compound, symmetry, case, functional, remark, result, measured
MgBeSi2As4, I-4, "Ga-on-Si substitution (Ga_Si) (site 2 of 2), 1-in-10 replacement", HSE06, doubtful: it includes the strain energy of another functional's geometry, substitutional energy 0.38 eV, -
MgLa2Zn3In4, C222, -, LDA, -, density of states N(E) averaged over approximately E_F ± 0.4 eV 0.344 states/eV per atom, -
Zr3RhN(110) surface, Cmcm, 9.4 Å thin film, r2SCAN+SOC, -, density of states N(E) averaged over approximately E_F ± 0.2 eV 0.811 states/eV per atom, -
PdAu3, P6_3/mmc, -, MS0, doubtful: it includes the strain energy of another functional's geometry, formation energy -0.05 eV/atom, "PdAu3 (alloy, Fm-3m): formation enthalpy = -32 kJ/mol (298 K, direct reaction calorimetry)"
Ni3PdCu, Cmcm, -, EAM (force field), -, volume 12.0 Å³ per atom, -
GeS2, I-42d, "Si-on-S substitution (Si_S), 1-in-20 replacement", HSE06, -, cell parameter a 5.653 Å; lattice parameter c 9.162 Å; average bond length at the dopant site (2 nearest neighbors) 2.480 Å; ΔV/V (per-atom volumes) -1.290 %, -
ordered HfS0.8Se1.2, P-1, "As-on-S substitution (As_S) (site 2 of 2), 1-in-8 replacement", rev-vdW-DF2, -, substitutional energy 2.64 eV, -
FePt2Ni8, C2/m, -, EAM (force field), -, Hill-averaged shear modulus G_H 68.13 GPa; Young's modulus (Voigt–Reuss–Hill average) 182.3 GPa; ν (Hill average) 0.338; v_L (polycrystal) 4.775 km s⁻¹; polycrystalline transverse sound velocity 2.364 km s⁻¹; Debye temperature from elastic constants 351.6 K, -
Pd3CuGa2, P4/mmm, -, v2-sregTM, -, density of states N(E) averaged over approximately E_F ± 0.2 eV 0.406 states/eV per atom, -
HfZr2CrN4, I-4m2, "neutral Zr-on-Hf antisite defect (Zr_Hf), supercell of 32 atoms", BLYP, -, density of states N(E) averaged over approximately E_F ± 0.4 eV 0.398 states/eV per atom; DOS spin polarization near E_F 25.55 %; net spin magnetic moment per cell 11.49 Bohr magnetons; maximum spin magnetic moment on a single atom 2.789 Bohr magnetons, -
CmO, Fm-3m, -, PBEsol, not the ground state, net spin moment 3.23 μB/atom, -
Pu3Si2, P4/mbm, "Al-on-Si substitution (Al_Si), 1-in-12 replacement", BEEF-vdW, doubtful: it includes the strain energy of another functional's geometry, substitutional energy 1.16 eV, -